First-principles data

[GGA-PBE] In2 S1 Se1 [Pmn21, no. 31]: lowest q = 0 optical phonon frequency ν_opt (minus sign if imaginary) = 36.19 cm-1
[HSE06@PBE] Bi1 S1 Sb1 Te2 [R3m, no. 160], 2D form, 2L: calculated direct band gap = 0.850 eV
[DFT-LDA] (100)-oriented Cd1 Se5 Zn4 surface [I-4m2, no. 119], slab thickness = 4.0 Å: average distance from each atom to its closest neighbor = 2.364 Å, height difference between the highest and lowest nuclei in the film = 2.608 Å, smallest interatomic separation = 2.341 Å
[PW91] (100)-oriented B2 Nb1 Ti1 surface [Pmn21, no. 31], slab thickness = 9.3 Å (remark: doubtful: it includes the strain energy of another functional's geometry): surface energy = 3.3 J m⁻²
[PBE+D3(BJ)] WMoSe2Te2 [Pm], sheet, 2 layers: cleavage energy E_cl = 0.6 J m⁻²
[PBE+D3(BJ)] Ga1 Ge2 Te2 Tl1 [R3m, no. 160], 2D form, 2L (remark: doubtful): vacuum work function = 4.4 eV
[GGA-PBEsol] (110)-oriented chalcopyrite copper aluminum ditelluride surface, slab thickness = 4.2 Å: VBM depth below vacuum = 5.5 eV
[PBEsol+D3(BJ)] Br1 Cl1 H2 Sr2 [P4mm, no. 99], neutral H vacancy (V(H)), simulation box of 24 atoms: total spin moment m_s of the cell = 0.999 μ_B, maximum site-projected spin moment = 0.054 μ_B
[vdW-DF2] wurtzite ZnS [P63mc]: calculated bandgap energy = 1.7 eV [experiment: band gap = 3.91 eV (2H, 2 K, gap at Gamma)]
[GGA-PBEsol] (001)-oriented CrB-type HfNi surface, slab thickness = 10.0 Å: average distance from each atom to its closest neighbor = 2.549 Å, height difference between the highest and lowest nuclei in the film = 7.900 Å, smallest interatomic separation = 2.520 Å
[r2SCAN meta-GGA] Cs2PtC2 [P-3m1]: a = 5.689 Å, c-axis length = 5.230 Å [experiment: a = 5.63, c = 5.229 Å (diffraction)]
[r2SCAN+D4] Ga1 In3 P4 [P1, no. 1], neutral P vacancy (V(P)) (site 2 of 4), relative to the pure elements, supercell of 32 atoms (remark: doubtful: it includes the strain energy of another functional's geometry): formation energy E_f = 2.9 eV
[DFT-LDA] WTaSi4 [Cmmm], (100) surface, 9.2 Å film: density of electronic states g(E) within roughly 0.2 eV on either side of the Fermi level = 0.539 states/eV per atom
[PBE+D3(BJ)] Hf2SSeTe2 [P3m1], N substituting for S, 1 in 4: density of electronic states g(E) within roughly 0.4 eV on either side of the Fermi level = 0.218 states/eV per atom
[PBE+D3(BJ)] S6 Ta1 Te2 W3 [P3m1, no. 156] (remark: doubtful): density of electronic states g(E) within roughly 0.4 eV on either side of the Fermi level = 0.252 states/eV per atom
[GGA-PBEsol] InAlO3 [Cm]: density ρ = 5.675 g/cm^3, average distance from each atom to its closest neighbor = 1.898 Å, a = 12.04 Å, b = 3.137 Å, c-axis length = 5.915 Å, conventional-cell β = 96.01 deg
[GGA-PBEsol] C15 HfZn2 (remark: doubtful): density of electronic states g(E) within roughly 0.4 eV on either side of the Fermi level = 0.902 states/eV per atom
[PBE+D3(BJ)] NbMoSSe3 [P3m1]: density of electronic states g(E) within roughly 0.4 eV on either side of the Fermi level = 0.388 states/eV per atom
[WC] Ag2PdO2 [Immm], neutral Ag-on-Pd antisite, 35-atom cell, from the pure elements (remark: doubtful: it includes the strain energy of another functional's geometry): formation energy E_f = 0.8 eV
[rev-vdW-DF2] Al1 In3 N6 Sc2 [Cm, no. 8] (remark: doubtful: it includes the strain energy of another functional's geometry): formation energy from the elements = -0.8 eV/atom
[GGA-PBE] Al1 Mn1 Ni1 Pd1 [P4mm, no. 99]: total magnetic moment per atom = 1.1 Bohr magnetons per atom
[PET-MAD-S 1.6 (machine-learned potential)] Al3 Ga1 In1 Sb5 [Cm, no. 8]: arithmetic mean of the Voigt and Reuss shear moduli = 25.41 GPa, VRH Young's modulus = 64.90 GPa, highest Γ-point phonon frequency of the simulation cell = 318.7 cm-1, ΔE_mix vs. Imm2 Ga2Al3Sb5 and Imm2 In2Al3Sb5 = 2.663 meV per atom, ν_H = 0.277, empirically predicted hardness H_V = 3.837 GPa
[SevenNet-0 (machine-learned potential)] (010)-oriented m-lithium zirconate surface, slab thickness = 9.1 Å: surface energy = 2.1 J m⁻²
[GGA-PBEsol] alpha-silicon nitride [P31c, no. 159], O-on-N substitution (O(N)) (site 3 of 4), 1 of 16 replaced: calculated widest DOS gap near the Fermi level E_F = 2.538 eV, calculated ε(lowest unoccupied) − ε(highest occupied) = 0.000 eV [experiment: undoped Si3N4 (P31c): optical gap = 5.6 eV (powder, diffuse reflectance edge)]